## stishovite (SiO<sub>2</sub>), (100) surface, 12.7 Å thin film
HSE06@PBE results
calculated smallest direct gap: 6.524 eV
experiment: bulk SiO2 (P42/mnm): optical gap 8.75 eV (single crystal, 290 K, optical absorption threshold)

## rhombohedral GaTe (space group R3m, no. 160), two-dimensional crystal, 3L
LDA results
calculated smallest direct gap: 1.028 eV
experiment: GaTe (P63/mmc): smallest direct gap 1.45 eV (film, optical transmission)

## tetragonal ZnNaSb (space group P4/nmm, no. 129), (100) surface, 4.4 Å thin film
PBEsol results
calculated smallest direct gap: 0.518 eV

## Zn2SeTe (space group Pmn21), (100) surface, 4.1 Å film
HSE06@PBE results
calculated smallest direct gap: 3.623 eV
experiment: bulk ZnSe0.5Te0.5 (alloy, F-43m): band gap 2.3 eV